Calculated properties

Crystal, Space group, System, Theory, Remark, Result, measured
V3Cr2Al, P4/mmm, -, DFT-HSE06, -, calculated VBM–CBM gap 0.00 eV, -
CrCoF6, R-3, -, DFT-r2SCAN, -, cell volume per atom 11.6 Å³/atom, -
Nd2CuO4, I4/mmm, at 6 GPa, DFT-HSE06, doubtful, calculated VBM–CBM gap 0.00 eV, -
NbRuSi, P-62m, -, DFT-r2SCAN, -, E_form -0.70 eV per atom, -
SnZrO3, Amm2, (010) in-plane biaxial strain of -0.5%, PET-OMat-S (machine-learned potential), -, strain energy 0.356 meV atom⁻¹; ⟨σ∥⟩ (tension positive) -0.781 GPa, -
ScGeTaO6, P42nm, -, SevenNet-0 (machine-learned potential), -, bulk modulus B0 194 GPa, -
SrCuSe2, Cmcm, in the SrCuS2 lattice, DFT-PBEsol, -, density of electronic states g(E) within roughly 0.2 eV on either side of the Fermi level 0.129 states/eV per atom, -
Cr2Ir, Cmcm, "ε_biax = +3% in the (001) plane, all other strains zero", mBEEF, "doubtful: the average over energy may be far from the value at the Fermi level itself, and can even change the other way", density of electronic states g(E) within roughly 0.2 eV on either side of the Fermi level 1.056 states/eV per atom, -
Hf2Ta3Al6, Cmmm, in the Ta3W2Al6 lattice, DFT-r2SCAN, -, density of electronic states g(E) within roughly 0.4 eV on either side of the Fermi level 0.570 states/eV per atom, -
UAsTe, P4/nmm, (001) in-plane biaxial strain of +1.5%, MACE-MPA-0 (machine-learned potential), -, cell volume per atom 25.3 Å³/atom, unstrained UAsTe (P4/nmm): volume 25.36 Å³/atom (diffraction)
Ga6AlBN4As4, P1, (001) in-plane biaxial strain of +3%, B3LYP, -, calculated smallest valence-to-conduction band gap at the same k-point 0.499 eV, -
Ru3Co3Ni2, Immm, -, DFT-PBEsol, -, density of electronic states g(E) within roughly 0.2 eV on either side of the Fermi level 1.390 states/eV per atom; spin polarization ratio near the Fermi energy -11.31 %; G_VRH 144.3 GPa; aggregate Young's modulus Y (VRH) 368.0 GPa; largest on-site spin moment 0.927 Bohr magnetons; νH 0.275, -
MgLa3O, Pm-3m, -, DFT-PBEsol, without LO-TO splitting, maximum zone-center phonon frequency (no LO-TO splitting) 342 1/cm, -
MnPtSeS3, Cm, -, DFT (LDA), -, calculated VBM–CBM gap 0.00 eV, -
2H-TaTe2, -, -, r²SCAN+rVV10, -, cell volume per atom 27.7 Å³/atom, TaTe2 (C2/m): volume 26.32 Å³/atom (diffraction)
YLuAl2O6, P-3m1, -, DFT (LDA), -, hole conductivity effective mass (directional harmonic mean) 1.202 mₑ, -